Computed values

crystal & symmetry & case & functional & calculated energy band gap [eV] & observed \\
\hline
orthorhombic GaBNSb & Pmn2$_1$, #31 & - & vdW-DF-cx & 0.00 & - \\
TiO2 & Pnma & - & DFT-HSE06 & 4.49 & TiO2 (phase not stated): band gap = 3.0 eV (bulk) \\
trigonal AlIn$_2$Sb$_3$ & P3m1, #156 & (11$\bar{2}$0) face, 6.8 Å film & HSE06@PBE & 0.57 & - \\
monoclinic Ni$_2$Fe$_6$AsP$_3$ & Pm, #6 & - & DFT-PBEsol & 0.00 & - \\
Ni$_3$Fe$_2$ & - & (100) surface slab, about 7 Å thick ({211} on the underlying cubic axes), with Co for the outermost Ni & DFT-PBE & 0.00 & - \\
monoclinic NiRu & C2/m, #12 & (100) face, 4.2 Å film & DFT-PBEsol & 0.00 & - \\
Ge3Si & R3m & (11-20) surface, 10.0 Å film, hydrogen-capped & HSE06@PBE & 1.47 & - \\
trigonal MoWC & P3m1, #156 & (11$\bar{2}$0) face, 6.1 Å film & DFT-PBE & 0.00 & - \\
tetragonal NbVO$_4$ & P$\bar{4}$2$_1$m, #113 & (100) face, 9.4 Å film & DFT (LDA) & 0.00 & - \\
monoclinic ordered W$_{0.5}$Mo$_{0.5}$Te$_2$ & Cm, #8 & atomically thin sheet, 4 layers & vdW-DF2 & 0.80 & - \\
ordered In$_{0.75}$Ga$_{0.25}$Se & - & atomically thin sheet & DFT-HSE06 & 2.20 & - \\
trigonal Ga$_2$InNi$_6$Mn$_3$ & P$\bar{3}$m1, #164 & (10$\bar{1}$0) face, 10.8 Å film & DFT-r2SCAN & 0.00 & - \\
CsCd4P3 & R-3m & - & DFT-HSE06 & 0.64 & - \\
PdAg3 & I4/mmm & (100) surface, 4.1 Å film & revPBE & 0.00 & - \\
orthorhombic Nb$_2$Ti$_3$N$_5$ & Immm, #71 & - & r2SCAN+rVV10 & 0.00 & - \\
monoclinic TaYO$_4$ & P2$_1$, #4 & - & DFT-PBE & 3.19 & TaYO4 (P2/c): optical gap = 5.1 eV (at an unstated temperature, from absorption and luminescence, on a powder) \\